Calculated properties

Q: What does r²SCAN give for Sc6RuAl3 (P21/m)?
A: The electric field gradient Vzz at Ru is -6.27 ×10²¹ V/m², the asymmetry parameter of the electric field gradient at Ru is 0.78, the Ru quadrupolar coupling constant CQ (absolute value) is 69.7 MHz and the frequency of the uppermost Ru NQR line is 19.1 MHz.

Task: estimate the HSE06 result for PbMn2OsO8 (Cmmm).
Answer: calculated bandgap 0.0 eV

Q: What does r2SCAN+rVV10 give for Cs2HgI2Br2 (P21/m)?
A: The E above hull is 0.0 meV atom⁻¹, the crystal binding energy relative to isolated atoms is 2.50 eV/atom, the density is 4.89 g/cm^3 and the heat of formation with spin-orbit effects included is -1.331 eV/atom.

Q: What does r²SCAN give for ScFeGe2 (Pbam)?
A: The ⟨q_Bader⟩(Sc) is 1.50 e, the ⟨q_Bader⟩(Fe) is 0.02 e and the ⟨q_Bader⟩(Ge) is -0.76 e.

Q: What does r²SCAN give for ScRhIn (Pnma)?
A: The reflectance at a wavelength of 450 nm is 55 %, the reflectance at a wavelength of 550 nm is 55 %, the reflectance at a wavelength of 633 nm is 56 % and the reflectance at a wavelength of 650 nm is 56 %.

Q: What does r²SCAN give for ScTa2Ru (Immm)?
A: The electric field gradient Vzz at Sc is 3.16 ×10²¹ V/m², the asymmetry parameter of the electric field gradient at Sc is 0.42, the Sc quadrupolar coupling constant CQ (absolute value) is 16.8 MHz, the frequency of the uppermost Sc NQR line is 3.54 MHz, the electric field gradient Vzz at Ta is -13.1 ×10²¹ V/m² and the asymmetry parameter of the electric field gradient at Ta is 0.05.

Q: What does r²SCAN give for Sc6FeSb2 (P-62m)?
A: The V/N is 22 A^3/atom.
Experimentally, it has a volume of 21.81 Å³/atom (diffraction).

Task: estimate the r²SCAN result for Pd5Ag2Sn (I4/mmm) (remark: metallic, and in good metals electrons carry most of the heat).
Answer: Pugh's ratio B/G 3.09, P-wave velocity VP 4.38 km s⁻¹, shear wave velocity 2.08 km s⁻¹, Debye sound velocity vD 2.34 km s⁻¹, Debye temperature 277 K and minimum lattice thermal conductivity 0.75 W m-1 K-1

Task: estimate the r2SCAN+rVV10 result for C16H22La2O14P4 (P-1).
Answer: E_form -1.0 eV/atom

Task: estimate the r²SCAN result for Y3RuPd2 (P4/mmm).
Answer: CIE L* 77, color coordinate a* 2, yellowness (b*) 10 and chroma in the CIE L*a*b* colour space 10

Task: estimate the r²SCAN result for K3NdSi2O7 (P63/mcm).
Answer: electric field gradient Vzz at Si 2.55 ×10²¹ V/m² and asymmetry parameter of the electric field gradient at Si 0.07

Task: estimate the r2SCAN+rVV10 result for KUSe3S (P21/m).
Answer: effective mass of electrons 30.00 m0